{"formula": "scandium aluminate (ScAlO3)", "sg": "R32", "xc": "GW (G0W0@PBEsol)", "computed minimum direct band gap [eV]": 7.015}
{"formula": "rock-salt lead(II) selenide", "sg": "Fm-3m", "xc": "PET-MAD-S 1.6 (machine-learned potential)", "remark": "doubtful: it includes the strain energy of another functional's geometry", "relative total energy (Pm-3m phase taken as zero) [meV/atom]": -263.0}
{"formula": "WSiC2", "sg": "P63mc", "xc": "DFT (PBEsol)", "a-axis length [Å]": 3.083, "c [Å]": 11.21, "ρ_calc [g cm⁻³]": 8.486, "average nearest-neighbor distance ⟨dNN⟩ [Å]": 1.932}
{"formula": "SnSiGe2", "sg": "C2/m", "case": "-2% biaxial strain in the (001) plane", "xc": "DFT (PBE)", "strain-induced change in total energy [meV/atom]": 7.977, "half-trace of the in-plane stress tensor (compression negative) [GPa]": -2.453}
{"formula": "Ge3Hf3N8", "sg": "P-6", "case": "-3% biaxial strain in the (0001) plane", "xc": "DFT (r2SCAN)", "ε⊥ (normal to the (0001) plane) [%]": 1.867}
{"formula": "Al2AsSb", "sg": "P3m1", "case": "+4.5% uniaxial strain along [1-100]", "xc": "DFT (r2SCAN)", "computed Eg [eV]": 0.28}
{"formula": "PdNi", "sg": "Pm-3m", "xc": "DFT (LDA)", "magnetic moment per atom [μB/atom]": 0.47}
{"formula": "In2GaAlN4", "sg": "P3m1", "case": "at 6 GPa", "xc": "SevenNet-0+D3(BJ) (machine-learned potential)", "average volume per atom [Å3/atom]": 12.9}
{"formula": "Al6PAs3Sb2", "sg": "P3m1", "case": "at 6 GPa", "xc": "optB88-vdW", "computed Eg [eV]": 0.61}
{"formula": "ZnC6 (zinc carbide)", "sg": "P6/mmm", "xc": "DFT (PBEsol)", "remark": "doubtful: the gap is so narrow that the bands may be crossed or inverted", "computed Eg [eV]": 0.03}
{"formula": "Pb3Ti2SnO9", "sg": "Cm", "xc": "DFT (PBE)", "softest optical mode frequency at q = 0 (negative if unstable) [cm^-1]": 39.70}
{"formula": "Mg2CdZnTe4 (magnesium cadmium zinc telluride)", "sg": "R3m", "xc": "DFT (PBE)", "orientationally averaged effective hole mass (harmonic average) [m₀]": 0.282}
{"formula": "Sc2BiSbSe4Te2", "case": "2D sheet", "xc": "DFT (PBEsol)", "remark": "doubtful", "electron affinity [eV]": 3.33}
{"formula": "PbHgSe2 (lead mercury selenide)", "sg": "Cm", "xc": "r²SCAN+rVV10", "computed minimum direct band gap [eV]": 1.114}
{"formula": "tetradymite-type Sb2SeTe2", "case": "+2% biaxial strain in the (0001) plane", "xc": "hybrid DFT (HSE06)", "remark": "doubtful: the step to a band edge, which was taken from another method's bands, may not hold here", "computed Eg [eV]": 0.00, "experimental value": "unstrained Sb2SeTe2 (R-3m): band gap 0.34 eV (296 K, optical transmission)"}
{"formula": "ZnSnO3", "sg": "R32", "case": "-1.2% biaxial strain in the (0001) plane", "xc": "DFT (PBE)", "strain-induced change in total energy [meV/atom]": 3.529, "half-trace of the in-plane stress tensor (compression negative) [GPa]": -3.773}
{"formula": "VTi3Si2Ge2", "sg": "Pm", "case": "-2.4% biaxial strain in the (010) plane", "xc": "DFT (PBE)", "DOS within ~0.2 eV of EF [states/eV per atom]": 0.532}
{"formula": "Al4HfZrC5", "sg": "R3m", "case": "-0.75% biaxial strain in the (0001) plane", "xc": "DFT (r2SCAN)", "ε⊥ (normal to the (0001) plane) [%]": 0.303}
{"formula": "Na2Te", "sg": "Fm-3m", "case": "+0.8% uniaxial strain along [111]", "xc": "DFT (PBE)", "average volume per atom [Å3/atom]": 33.1, "experimental value": "unstrained Na2Te (Fm-3m): volume 32.42 Å³/atom (diffraction)"}
{"formula": "15R-zinc(II) sulfide", "xc": "PBE+D3(BJ)", "average volume per atom [Å3/atom]": 19.4, "experimental value": "volume 19.85 Å³/atom (15-layer polytype, diffraction)"}
{"formula": "Li2SrTaNbO7", "sg": "Cmcm", "xc": "DFT (PBE)", "remark": "doubtful: it includes the strain energy of another functional's geometry", "ΔE relative to the I4mm configuration [meV/atom]": 0.210}
{"formula": "NaLiCl2 (sodium lithium chloride)", "sg": "P4/mmm", "case": "-3% biaxial strain in the (001) plane", "xc": "GW (G0W0@PBE)", "computed minimum direct band gap [eV]": 8.381}
{"formula": "Na2In2GeS6", "sg": "Cc", "xc": "HSE06@PBE", "computed minimum direct band gap [eV]": 3.363, "experimental value": "band gap 3.17 eV (powder, 298 K, UV-vis diffuse reflectance)"}
{"formula": "copper (Cu)", "sg": "Fm-3m", "case": "at 8 GPa", "xc": "r²SCAN+D3(BJ)", "computed Eg [eV]": 0.00, "experimental value": "Cu (Fm-3m) at ambient pressure: band gap 0 eV (a metal, no gap)"}
{"formula": "Sc3AlN4 (scandium aluminum nitride)", "sg": "R-3m", "xc": "DFT (PBEsol)", "ρ_calc [g cm⁻³]": 4.333, "average nearest-neighbor distance ⟨dNN⟩ [Å]": 2.174, "a-axis length [Å]": 3.097, "c [Å]": 30.16, "average nearest-neighbor distance at the 6-coordinate Al site [Å]": 2.113}
{"formula": "BeSiN2", "sg": "P-6m2", "xc": "DFT (r2SCAN)", "DOS within ~0.2 eV of EF [states/eV per atom]": 0.074}
{"formula": "HfTiN2 (hafnium titanium nitride)", "sg": "P-6m2", "case": "+0.75% shear strain between [11-20] and [1-100]", "xc": "DFT (PBEsol)", "remark": "doubtful", "average vF [10⁵ m/s]": 4.355}
{"formula": "HZO (HfZrO4)", "sg": "Pc", "case": "+2.25% biaxial strain in the (010) plane", "xc": "DFT (PBE)", "longest Zr–neighbour distance in the first coordination sphere [Å]": 2.331, "ε⊥ (normal to the (010) plane) [%]": -1.478}
{"formula": "NiAgIn4 intermetallic", "sg": "I422", "case": "-0.5% biaxial strain in the (001) plane", "xc": "DFT (r2SCAN)", "DOS within ~0.2 eV of EF [states/eV per atom]": 0.445, "strain-induced change in total energy [meV/atom]": 0.507, "half-trace of the in-plane stress tensor (compression negative) [GPa]": -0.695}
{"formula": "Mg2SSe", "sg": "P4/mmm", "case": "+1.5% uniaxial strain along [110], other dimensions held", "xc": "DFT (r2SCAN)", "me* [m₀]": 0.32}
{"formula": "YScTaNbO8", "sg": "P2", "xc": "HSEsol", "computed minimum direct band gap [eV]": 5.406}
{"formula": "Ta5SbAs3", "sg": "Cm", "case": "+2% biaxial strain in the (001) plane", "xc": "DFT (PBEsol)", "longest As–neighbour distance in the first coordination sphere [Å]": 2.877, "ε⊥ (normal to the (001) plane) [%]": -1.363}